HSE06@PBE predicts that Al4Sb3As (#215) has a calculated band gap of 1.27 eV.
PBE+D3(BJ) predicts that calcium nitride (Ca2N) (#166) has a lattice constant a of 3.567 Å, a lattice constant c of 18.78 Å, a density of 2.266 g/cm³ and a mean distance to the nearest neighbour of 2.412 Å. As measured, it has a = 3.624, c = 19.1 Å (powder diffraction).